First-principles data

| Compound | Space group | Method | Result | experimental value |
|---|---|---|---|---|
| orthorhombic ThRhCd2(130) slab | Cmcm | r2SCAN | surface energy γ 1.2 J m⁻² | - |
| rhombohedral HgCd4Te5 | R3m | AMSET without the carriers' screening of phonons (r²SCAN's bands fitted to HSE06's, with spin-orbit coupling) | electron drift mobility μ computed using AMSET at a carrier density of 10¹⁹ cm⁻³ and 600 K 197 cm² V⁻¹ s⁻¹ | - |
| monoclinic BaSiO3 | C2/c | r2SCAN | modulus of rigidity (G) 34 GPa; elastic modulus 87 GPa | - |
| rock-salt SrS | Fm-3m | r2SCAN | calculated E_g 2.9 eV | band gap 4.32 eV (an indirect gap, at an unstated temperature) |
| ZnAu2O4 | I41/amd | r²SCAN+U | bulk modulus 86 GPa | - |
| cubic Na7Tl(111) slab | Fm-3m | r2SCAN | surface energy γ 0.2 J m⁻² | - |
| tetragonal Fe3Ni4H | I4/mmm | r2SCAN | magnetic moment per atom 1.4 μB per atom | - |
| orthorhombic NaHgIn(100) slab | Pnma | r2SCAN | work function 3.0 eV | - |
| tetragonal Ni3RhAl4 | P4/mmm | r2SCAN | spin polarization of the current (negative for minority spin) 0.00 %; minimum plasma frequency over all directions 4.75 eV; highest Drude plasma frequency along any direction 5.85 eV; ρλ product 11.1 10⁻¹⁶ Ω m²; resistivity × electron MFP, best axis 9.8 10⁻¹⁶ Ω m²; ρ × λ (worst-case axis) 15.1 10⁻¹⁶ Ω m² | - |
| AuTl2Bi | Cmcm | vdW-DF-cx | calculated E_g 0.0 eV | - |
| tetragonal GaAlP2 | P-4m2 | B3LYP | magnetic moment per atom 0.0 μB per atom | - |
| hexagonal BiInO2(21-30) slab | P6_3/mmc | r2SCAN | surface energy γ 0.8 J m⁻² | - |